First-principles data

Ag3NO3Se (R3c) / DD-r²SCANH / calculated largest eigenvalue gap in the neighborhood of the Fermi level: 2.361 eV / calculated HOMO-LUMO gap: 2.361 eV
Mo3Cr (P4/mmm), (110) surface, 6.5 Å film / HISS / vacuum work function: 4.8 eV
Sr3IrN3 (P6_3/m), (0001) face, 13.1 Å slab / HSE / vacuum work function: 2.9 eV
HfPtPd2 (Cmcm), neutral Pd monovacancy, 32-atom supercell, referenced to the pure elements / r²SCAN / ΔE_f: 2.0 eV
ordered In0.875Ga0.125P0.5As0.5 (R3m), neutral P monovacancy (site 1 of 4), 48-atom supercell / r²SCAN+D3(BJ) / calculated HOMO-LUMO gap: 0.000 eV
Ca4Mg (I4/m) / HISS / density of states within about 0.2 eV of the Fermi energy: 0.837 states/eV per atom
tetragonal silver indium selenide, Ag-site Sc, 1/10 substitution / PET-OMat-S (machine-learned potential) / substitution energy E_sub: -1.9 eV
Mg2ZnAs2 (P3m1), Mg-site Ag (6-fold site), 1/12 substitution / PBEsol+D3(BJ) / calculated largest eigenvalue gap in the neighborhood of the Fermi level: 0.515 eV / calculated HOMO-LUMO gap: 0.000 eV
ordered In0.25Al0.75As0.75Sb0.25 (Pm), neutral As monovacancy (next to 4 Al), 32-atom supercell / HSE / calculated largest eigenvalue gap in the neighborhood of the Fermi level: 0.348 eV / calculated HOMO-LUMO gap: 0.164 eV / net spin magnetization integrated over the cell: 1 Bohr magnetons / highest spin magnetic moment among all atomic sites: 0.087 Bohr magnetons
barium hexafluorostannate (BaSnF6) (Fm-3m), (0 0 1) face, 13.6 Å slab / LAK / electron affinity χ: 3.1 eV
enargite-type Cu3SbS4, Cu-site Mg (site 1 of 2), 1/12 substitution / optPBE-vdW / density of states within about 0.4 eV of the Fermi energy: 0.340 states/eV per atom
ordered AgGa0.5Al0.5O2 (I-4) / GGA-PBEsol / lattice parameter a: 4.987 Å / c-axis lattice parameter: 8.332 Å / ρ: 6.032 g/cm³ / mean nearest-neighbor separation: 1.925 Å / mean separation ⟨d⟩ between silver and its 4 closest neighbors: 2.353 Å
Ca3SeC3 (P-6m2), (11-20) face, 10.1 Å slab / LDA / electron affinity χ: 3.0 eV
ordered In0.5Al0.5P0.5Sb0.5 (P3m1), (11-20) face, 10.6 Å slab / PBEsol+D3(BJ) / calculated E_g: 0.9 eV
Mg4AuZn3 (R-3m), Pd substituting for Au, 1 in 4 / GGA-PBEsol / density of states within about 0.4 eV of the Fermi energy: 0.302 states/eV per atom
Mo2IrRh (Pmm2), neutral Rh antisite on the Mo site (site 1 of 2), 32-atom supercell, referenced to the pure elements / optPBE-vdW (remark: doubtful: it includes the strain energy of another functional's geometry) / ΔE_f: -0.2 eV
Mg14InBi (P4/mmm), neutral Mg vacancy (site 5 of 5), 32-atom cell / GGA-PBEsol / density of states within about 0.4 eV of the Fermi energy: 0.416 states/eV per atom
Ti6N5 (C2/m) / SCAN / density of states within about 0.4 eV of the Fermi energy: 0.401 states/eV per atom
VZnGa2 (I-4m2), (1 0 0) face, 5.4 Å slab / LDA / calculated E_g: 0.0 eV
ordered Mg0.5Cd0.5HfTiO5 (Cm) / HSE06+BSE / lowest direct exciton binding energy: 0.943 eV / lowest bright exciton energy: 3.934 eV / onset energy of strong light absorption (abs. coeff. 10/μm): 3.949 eV / reflectivity at 589 nm: 13.64 % / real part of the complex refractive index at 589 nm: 2.171
vacancy-ordered double perovskite cesium tellurium bromide, neutral Br monovacancy, 36-atom supercell / HSE / calculated largest eigenvalue gap in the neighborhood of the Fermi level: 1.464 eV / calculated HOMO-LUMO gap: 1.464 eV / net spin magnetization integrated over the cell: 1 Bohr magnetons / highest spin magnetic moment among all atomic sites: 0.458 Bohr magnetons [measured: undoped Cs2TeBr6 (Fm-3m): optical gap = 2.2 eV (optical)]
TiTaC (R3m), neutral Ti antisite on the Ta site (site 1 of 2), 24-atom supercell, referenced to the pure elements / MACE-MPA-0 (machine-learned potential) / ΔE_f: -0.2 eV
ordered BaGaAlSe2.5S1.5 (P1) / r²SCAN / orientationally averaged effective hole mass (harmonic average): 0.706 mₑ / shear modulus (VRH average): 18.04 GPa / E_Hill: 45.42 GPa / formation energy referenced to the P4/nbm phases of BaGaAlS4 and BaGaAlSe4: 5.651 meV atom⁻¹ / polycrystalline Poisson's ratio ν (Hill average): 0.259 / v_L (polycrystal): 3.698 km s⁻¹
TiMoSe3Te (P3m1), Se-site As (site 2 of 3), 1/12 substitution / LDA (remark: doubtful: it includes the strain energy of another functional's geometry) / substitution energy E_sub: 1.3 eV
nickel(II) telluride (NiTe) (R3m), Te-site Se, 1/15 substitution / HSE / substitution energy E_sub: 0.0 eV
ordered In0.4Ga0.6As0.8Sb0.2 (I-4m2), neutral As antisite on the In site, 30-atom supercell / r²SCAN / average outward relaxation of the first-neighbor shell around the defect: -0.028 Å / max. displacement of host atoms: 0.127 Å
Ti (Im-3m) / AM05 / density of states within about 0.4 eV of the Fermi energy: 2.185 states/eV per atom
Ti2CrCN2 (Immm), (010) surface, 8.3 Å film / optB88-vdW (remark: doubtful: it includes the strain energy of another functional's geometry) / surface formation energy: 1.7 J m⁻²
CoNiCu (P4mm), (1 1 0) face, 6.9 Å slab / LDA / magnetic moment per atom: 0.8 μB/atom
strontium zinc oxide (SrZnO2) (P3_121), (10-10) face, 11.4 Å slab / r²SCAN / calculated E_g: 2.4 eV [measured: SrZnO2 (Pnma): band gap = 3.95 eV (nanostructure, optical absorption edge)]
Ge2As2Te5 (P-3m1), Ge-site Ir, 1/8 substitution / LAK (remark: doubtful: it includes the strain energy of another functional's geometry) / substitution energy E_sub: -0.2 eV
La2NiGaO6 (C2/m) / GGA-PBEsol / highest spin magnetic moment among all atomic sites: 0.757 Bohr magnetons